How well do first-principles methods describe In2S3 (I41/amd)?

### Density
| source | value | notes |
|---|---|---|
| r²SCANh | 4.53 g/cm³ | calculated |
| r²SCAN+rVV10 | 4.57 g/cm³ | calculated |
| LDA | 4.694 g/cm³ | calculated |
| r²SCAN | 4.5 g/cm³ | calculated |
| HSE06 | 4.51 g/cm³ | calculated |
| expt. | 4.63 g/cm³ | - |
| expt. | 4.61 g/cm³ | β |
| expt. | 4.613 g/cm³ | β, single crystal |

### Direct gap
| source | value | notes |
|---|---|---|
| PBEsol+D3 | 1.15 eV | calculated |
| LDA | 1.05 eV | calculated |
| PBEsol | 1.14 eV | calculated |
| expt. | 2.03 eV | smallest direct gap, β, 300 K, optical |
| expt. | 2.0 eV | smallest direct gap, β, 300 K, optical |

### Thermal expansion at 300 K
| source | value | notes |
|---|---|---|
| r²SCAN | 9.4 10⁻⁶/K | calculated |
| expt. | 6.7 10⁻⁶/K | tetragonal beta, ordered-vacancy defect spinel, along c, 309 to 704 K, temperature-dependent synchrotron powder XRD |

### Band gap
| source | value | notes |
|---|---|---|
| r²SCAN | 1.40 eV | calculated |
| HISS | 2.36 eV | calculated |
| r²SCAN+rVV10 | 1.45 eV | calculated |
| HSE06 | 1.90 eV | calculated |
| DD-RSH-CAM with spin-orbit coupling | 2.25 eV | calculated |
| PBEsol+D3 | 1.05 eV | calculated |
| r²SCANh | 2.01 eV | calculated |
| PBEsol | 1.04 eV | calculated |
| LDA | 0.95 eV | calculated |
| expt. | 2.0 eV | β |
| expt. | 2.1 eV | - |

### Cohesive energy
| source | value | notes |
|---|---|---|
| r²SCAN | 3.5 eV/atom | calculated |
| r²SCAN+rVV10 | 3.68 eV/atom | calculated |
| expt. | 3.45 eV per atom | heats of formation |